How well do first-principles methods describe Y2P4O13 (C2221)?

### Volume
| source | value | notes |
|---|---|---|
| experiment | 13.56 Å³/atom | diffraction |
| r2SCAN | 13.81 Å³/atom | calculated |
| r2SCAN+rVV10 | 13.62 Å³/atom | calculated |